Within PBE, orthorhombic iron oxychloride (space group Pmmn) is found to have a formation energy of -1.05 eV per atom. As measured, it has a formation enthalpy of -407.1 kJ/mol, or -1.406 eV/atom (298 K). Within r²SCAN+rVV10, orthorhombic TiKCl<sub>3</sub> (space group Pnma) is found to have a formation energy of -2.05 eV per atom. Within r²SCAN+U, monoclinic OsCrLaNaO<sub>6</sub> (space group P2<sub>1</sub>) is found to have a mass density of 7.17 g/cm³ and a decomposition energy ΔE<sub>d</sub> (compound minus competing phases) of 16 meV/atom. Within r²SCAN+rVV10, monoclinic YPbCl<sub>5</sub> (space group C2) is found to have a theoretical smallest direct gap of 4.39 eV. P4O9 (space group R3m) was studied in r²SCAN+D4, where its mean atomic volume equals 24.2 A^3/atom. Within HSE06, cubic Tl<sub>3</sub>AsS<sub>4</sub> (space group I-43m) is found to have a theoretical smallest direct gap of 2.10 eV. In experiments on Tl3AsS4 (Pnma), the band gap is 1.8 eV. Within HSE06, tetragonal Mg<sub>2</sub>TlNaF<sub>6</sub> (space group P4/mmm) is found to have a theoretical smallest direct gap of 5.65 eV. orthorhombic Au<sub>2</sub>CaNa (space group Cmcm) was studied in PBE, where its mass density equals 7.94 g/cm³, its decomposition energy ΔE<sub>d</sub> (compound minus competing phases) equals 38 meV/atom, its E<sub>coh</sub> equals 2.82 eV per atom and its DOS(E<sub>F</sub>) equals 0.34 per eV per atom. Within r2SCAN, trigonal Pb<sub>8</sub>NbSe (space group P3m1) is found to have a mass density of 10.61 g/cm³, a decomposition energy ΔE<sub>d</sub> (compound minus competing phases) of 50 meV/atom, an E<sub>coh</sub> of 3.28 eV per atom and a DOS(E<sub>F</sub>) of 0.49 per eV per atom. stibioclaudetite (SbAsO<sub>3</sub>) was studied in r²SCAN+D4, where its mean atomic volume equals 16.1 A^3/atom. In the lab, SbAsO3 (P21/c) shows a volume of 16.33 Å³/atom (diffraction). orthorhombic SnAu<sub>4</sub>K (space group Cmmm) (no spin) was studied in r2SCAN, where its mean atomic volume equals 22.7 A^3/atom. rhombohedral NiLi<sub>3</sub>H<sub>6</sub> (space group R-3m) was studied in r2SCAN, where its formation energy equals -0.26 eV per atom. tetragonal GaMnCa (space group P4/nmm) was studied in r2SCAN, where its net magnetic moment μ equals 1.32 Bohr magnetons per atom. Within r2SCAN, trigonal ThCs<sub>2</sub>Cl<sub>6</sub> (space group P-3m1) is found to have a high-frequency dielectric constant ε<sub>∞</sub> (r2SCAN) of 2.73. orthorhombic MgRb<sub>2</sub>SiS<sub>4</sub> (space group Fddd) was studied in r²SCAN+rVV10, where its mass density equals 2.58 g/cm³, its decomposition energy ΔE<sub>d</sub> (compound minus competing phases) equals 58 meV/atom and its E<sub>coh</sub> equals 3.93 eV per atom. tetragonal Cu<sub>3</sub>LiSi (space group P4/nmm) was studied in r2SCAN, where its mean atomic volume equals 11.5 A^3/atom. hexagonal Be<sub>2</sub>NbZrB<sub>2</sub> (space group P6<sub>3</sub>/mmc) was studied in r2SCAN, where its bulk modulus B equals 203 GPa. Within r²SCAN+rVV10, tetragonal beryllium fluoride (space group P4<sub>1</sub>2<sub>1</sub>2) is found to have a net magnetic moment μ of 0.00 Bohr magnetons per atom. Within r2SCAN, rhombohedral MgAgF<sub>3</sub> (space group R-3) is found to have a formation energy of -2.73 eV per atom. tetragonal chromium antimonate (space group I4<sub>1</sub>md) was studied in HSE06, where its theoretical smallest direct gap equals 3.36 eV. Within r²SCAN+rVV10, hexagonal NaKSeS (space group P6<sub>3</sub>mc) is found to have a net magnetic moment μ of 0.00 Bohr magnetons per atom. trigonal Gd<sub>2</sub>NF<sub>2</sub> (space group P-3m1) was studied in r2SCAN, where its net magnetic moment μ equals 0.00 Bohr magnetons per atom. rhombohedral strontium orthotellurate (space group R-3) was studied in PBE, where its theoretical VBM–CBM gap equals 2.61 eV. Within the free ion's multiplets, rhombohedral Ti<sub>2</sub>EuLiO<sub>6</sub> (space group R3) is found to have a μ<sub>eff</sub> (free f ion, 300 K) of 3.1 μB.